Computed values

Compound & Symmetry & Method & Rigidity modulus [GPa] & Young's modulus of elasticity [GPa] & experimental value \\
\hline
BiCdO$_{3}$ & R3, no. 146 & r2SCAN & 47 & 126 & - \\
CuGaS$_{2}$ & Pca2$_{1}$, no. 29 & r2SCAN & 39 & 102 & - \\
BeB$_{6}$C & C2/m, no. 12 & r2SCAN & 168 & 409 & - \\
Na$_{2}$PdH$_{4}$ & I4/mmm, no. 139 & r2SCAN+rVV10 & 13 & 34 & - \\
LiCaAlF$_{6}$ & P-31c, no. 163 & r2SCAN & 39 & 100 & Young's modulus 96 GPa \\
MnTaTe & F-43m, no. 216 & r2SCAN+rVV10 & 93 & 241 & - \\
RbMn4O8 & P21/m & r2SCAN & 58 & 151 & - \\
Al2O3 & C2/m & r2SCAN & 64 & 166 & Al2O3 (phase not stated): shear modulus 150 GPa (298 K), Young's modulus 370 GPa (>99.8% purity) \\
(NO)(AsF$_{6}$) & R3, no. 146 & r2SCAN+rVV10 & 6 & 15 & - \\
Be$_{5}$Te$_{4}$Se & Imm2, no. 44 & r2SCAN+rVV10 & 45 & 110 & - \\
Li$_{5}$Cu$_{2}$Si$_{2}$ & P-3m1, no. 164 & r2SCAN & 40 & 96 & - \\
HfZr$_{2}$TiReOs$_{3}$ & P4mm, no. 99 & PBEsol & 102 & 266 & - \\
Mg$_{3}$Bi$_{2}$ & P4$_{2}$/nmc, no. 137 & r2SCAN & 18 & 45 & Mg3Bi2 (P-3m1): shear modulus 13.4 GPa (resonant ultrasound spectroscopy), Young's modulus 36 GPa (by resonant ultrasound spectroscopy) \\
Ga$_{3}$OCl$_{5}$ & P-1, no. 2 & r2SCAN+rVV10 & 5 & 12 & - \\
Cs$_{2}$NpO$_{4}$ & I4/mmm, no. 139 & r2SCAN+U & 24 & 61 & - \\
HfWRe$_{2}$N$_{6}$ & Cmcm, no. 63 & r2SCAN & 171 & 420 & - \\
LiZrSe$_{2}$ & P-3m1, no. 164 & r2SCAN & 38 & 94 & - \\
Ti3Cu & Pm-3n & PBEsol & 59 & 155 & - \\
Li3Pd2H7 & I4/mmm & r2SCAN & 35 & 91 & - \\
Ag$_{3}$PS$_{4}$ & Cm, no. 8 & r2SCAN+rVV10 & 14 & 37 & - \\
A15 Mo$_{3}$Ge & Pm-3n, no. 223 & PBEsol & 127 & 328 & - \\
NiPdSi & P-62m, no. 189 & r2SCAN & 71 & 191 & - \\
Na$_{2}$Li$_{10}$Sn$_{3}$Sb & P4/mmm, no. 123 & r2SCAN & 22 & 52 & - \\
Mg$_{8}$Cd$_{2}$SeS$_{9}$ & P3m1, no. 156 & r2SCAN & 19 & 52 & - \\
Na$_{2}$PbNiO$_{4}$ & P2/m, no. 10 & r2SCAN+U & 64 & 158 & - \\
Te$_{2}$Se & P2$_{1}$/c, no. 14 & r2SCAN & 9 & 21 & - \\
CsRbSnSiTe$_{4}$ & P2$_{1}$/c, no. 14 & r2SCAN+rVV10 & 8 & 21 & - \\
CuZn$_{2}$AlSe$_{4}$ & I-42m, no. 121 & r2SCAN & 31 & 80 & - \\
Ti$_{6}$O$_{9}$(BO$_{3}$)N & P-6, no. 174 & r2SCAN & 52 & 137 & - \\
TiRuBeSn & F-43m, no. 216 & r2SCAN & 25 & 70 & - \\
CuTiF$_{6}$ & P-1, no. 2 & r2SCAN+U & 17.6 & 42.1 & - \\
zinc-blende MnS & - & r2SCAN & 18 & 49 & - \\